{"formula": "MnTe2", "sg": "Pnnm, No. 58", "experiment": "MnTe2 (Pa-3): volume 27.89 Å³/atom (diffraction)", "xc": "r²SCAN", "volume [Å³/atom]": 28.5}